Measurements on unstrained GaTe (C2/m) find a highest zone-centre phonon of 284 cm⁻¹ (Raman scattering). PBEsol gives rock-salt GaTe (space group Fm-3m) (+1.5% biaxial strain in the (001) plane) (remark: without LO-TO splitting) a highest optical phonon frequency at Γ of 115 cm^-1.